Al4P3As (Amm2), neutral P-on-As antisite, under -1.2% of biaxial strain in the (001) plane, 32-atom cell by HSE06@PBE → calculated widest DOS gap near the Fermi level E_F 1.968 eV, calculated occupied-unoccupied gap 1.968 eV
orthorhombic O8VZr3(001) slab (Immm), slab thickness = 6.8 Å by GGA-PBE → calculated energy gap 0.34 eV
YB6 (Pm-3m) by PBEsol+U → electronic density of states near the Fermi level (within about 0.4 eV) 0.120 states/eV per atom
tetragonal Ba5Si3 (P4/ncc), neutral silicon vacancy (next to 1 Si), supercell size: 32 atoms by r²SCAN → electronic density of states near the Fermi level (within about 0.4 eV) 0.528 states/eV per atom
trigonal Te2Zr (P-3m1), nanosheet, 1L nanosheet by DFT-LDA → cleavage energy E_cl 0.31 J/m²
Ge3Si3N8 (R-3m) by r²SCAN → volume 9.1 Å^3/atom
chalcopyrite AlCuS2 by GGA-PBEsol → E_form -0.84 eV/atom
rhombohedral GaP(0001) slab (R-3m), slab thickness = 12.9 Å by GGA-PBE → γ_surf 1.39 J/m² [experiment: GaP (F-43m): surface energy 2.6 J/m² (single crystal, (100) face, indentation bend fracture)]
tetragonal Al8Co4Ni2PtRh (I4/mmm) by DFT-LDA → electronic density of states near the Fermi level (within about 0.4 eV) 0.532 states/eV per atom, near-E_F spin polarization 5.34 %, maximum spin magnetic moment on a single atom 0.375 Bohr magnetons
BN (Fmm2), sheet, 1 layer by HSE06@PBE → CBM depth below vacuum 0.99 eV [experiment: BN (cubic, F-43m): electron affinity -0.3 eV]
trigonal CdHg3S3Se3Zn2(10-10) slab (P31m), slab thickness = 6.2 Å by MACE-MPA-0 (machine-learned potential) → γ_surf 0.20 J/m²
4H-S2Sn, nanosheet, 2-layer-thick film by HSE06+D3(BJ) → calculated minimum direct band gap 2.512 eV [experiment: bulk S2Sn (CdI2 type (C6), P-3m1): smallest direct gap 2.88 eV (direct transition, optical absorption)]
α-Al2O3 (R-3c) by DFT-LDA → volume 8.4 Å^3/atom [experiment: volume 8.53 Å³/atom (diffraction)]
orthorhombic GeS, nanosheet, 3-layer-thick film by rVV10 → cleavage energy E_cl 0.53 J/m²
monoclinic N3NbTa5 (Cm) by GGA-PBE → electronic density of states near the Fermi level (within about 0.4 eV) 0.370 states/eV per atom
orthorhombic MgPb (Pmma) by r²SCAN+rVV10 → mean Fermi speed 12.28 10⁵ m/s
anti-K2NiF4-type Bi2Ca4O by rSCAN → hole effective mass (harmonic mean over directions) 0.218 m_0
orthorhombic NbO4Ti (F222) by r²SCAN (remark: doubtful) → electronic density of states near the Fermi level (within about 0.4 eV) 0.409 states/eV per atom, near-E_F spin polarization 63.71 %
orthorhombic tridymite (SiO2) (C2221), (110) surface, 13.2 Å film by r²SCAN → calculated minimum direct band gap 2.147 eV [experiment: bulk SiO2 (P42/mnm): optical gap 8.75 eV (single crystal, 290 K, optical absorption threshold)]
H2PbFe2As2O10 (C2/m) by revPBE (remark: not the ground state) → maximum spin magnetic moment on a single atom 4.059 Bohr magnetons
InN2Sc, slab cut parallel to the (010) plane, ~9 Å thick, outermost Sc replaced by Y by HSE → calculated minimum direct band gap 2.921 eV
CdH2 (Fm-3m), (111) surface, 17.5 Å film by r²SCAN+D3(BJ)-ATM (remark: doubtful: the cells may differ in a second way, such as a distortion that only some of them made, so their differences needn't come from the stated change) → γ_surf -0.47 J/m²
D022-Ga3Ti(100) slab (I4/mmm), slab thickness = 3.7 Å by GGA-PBEsol → workfunction 4.14 eV
CrGeTe3, nanosheet by DFT-LDA → unit-cell parameter a 6.711 Å, average nearest-neighbor distance 2.560 Å, vertical distance between the top and bottom atoms 3.346 Å, Ge–neighbour distance averaged over the 4 closest atoms 2.527 Å